Simulation summary

Formula, Space group, Case, Theory, Remark, Result, lab value
tetragonal MgCd2S2Se, I-4m2, -, DFT (r2SCAN), -, lattice parameter a 4.177 Å; unit-cell parameter c 17.55 Å; volumetric mass density 4.255 g/cc; average nearest-neighbor distance ⟨d_NN⟩ 2.522 Å; minimum first-shell distance around Mg 2.461 Å; longest Mg bond length in the first coordination shell 2.461 Å, -
orthorhombic AuSnSb2, Cmmm, -, hybrid DFT (HSE06), -, average volume per atom 25.6 Å³/atom, -
plattnerite (PbO2), -, +1% biaxial strain in the (110) plane, B3LYP, -, average volume per atom 14.7 Å³/atom, unstrained PbO2 (P42/mnm): volume = 13.88 Å³/atom (diffraction)
tetragonal AgAl3Bi2Te2, P-4m2, -, DFT (LDA), doubtful: it includes the strain energy of another functional's geometry, heat of formation -0.07 eV per atom, -
tetragonal CsLiCdSe2, I-4m2, -, PBEsol+D3(BJ), -, heat of formation -1.16 eV per atom, -
Ba2CdBiAs, Cmc21, -, DFT (r2SCAN), doubtful: the gap is so narrow that the bands may be inverted, m_h* (harmonic average over directions) 0.209 m₀, -
AgAuPbO2, C2/c, -, LAK, -, m_h* (harmonic average over directions) 0.606 m₀, -
ScTi4Cu, P4/mmm, -, PET-MAD-S 1.6 (machine-learned potential), doubtful: it relaxed to a cell whose proportions differ from the given one's by over 8%; without LO-TO splitting, highest phonon wavenumber at q = 0 (without LO–TO splitting) 264 cm⁻¹, -
tetragonal Sc2ZrGaC, P4/mmm, -, HSE03, -, DOS near E_F (about ±0.4 eV) 0.338 states/eV per atom, -
Fe3Ga, Immm, -, hybrid DFT (HSE06), without LO-TO splitting, highest phonon wavenumber at q = 0 (without LO–TO splitting) 267 cm⁻¹, -
312 MAX phase Ti3C2Ge, -, -0.8% biaxial strain in the (0001) plane, DFT (r2SCAN), -, phonon-limited basal-plane resistivity at 300 K 15.10 μΩ cm; phonon-limited resistivity along the c axis at 300 K 21.38 μΩ cm; dimensionless electron–phonon coupling λ_el-ph 0.286; electron mean free path at 300 K 10.06 nm, "unstrained Ti3C2Ge (312 MAX phase, P63/mmc): resistivity = 28 μΩ cm (300 K); unstrained Ti3C2Ge (MAX phase, P63/mmc): resistivity = 28 μΩ cm (300 K, residual resistivity ratio 5.6)"
tetragonal BaSr2MgO, P4/mmm, -, SevenNet-0 (machine-learned potential), -, shear modulus (VRH average) 13.90 GPa; isotropic Young's modulus in the Voigt–Reuss–Hill (VRH) scheme 36.43 GPa; max. Γ phonon freq. (computed cell) 167.8 cm⁻¹; Poisson's ratio (Hill) 0.310; polycrystalline longitudinal sound velocity 3.692 km/s; polycrystalline shear wave velocity 1.936 km/s, -
SrPdAl3, I4mm, -, DFT (r2SCAN), -, average volume per atom 20.9 Å³/atom, -
FeIr3Rh, Cm, -, PET-OMat-S (machine-learned potential), not the ground state, bulk elastic modulus 215 GPa, -
fcc Ir, -, +1.6% uniaxial strain along [110], rMS-RPBEl, -, average volume per atom 14.1 Å³/atom, unstrained Ir (Fm-3m): volume = 14.15 Å³/atom (diffraction)
tetragonal ordered Mg0.4Zn0.6Te, I-4m2, "+1.5% uniaxial strain along [110], other dimensions held", DFT (r2SCAN), -, "lowest ω_opt(Γ) (< 0 if imaginary) 35.46 cm⁻¹; orientationally averaged electronic relative permittivity ε_r,∞ 6.554; long-wavelength index of refraction (isotropic average) 2.560", -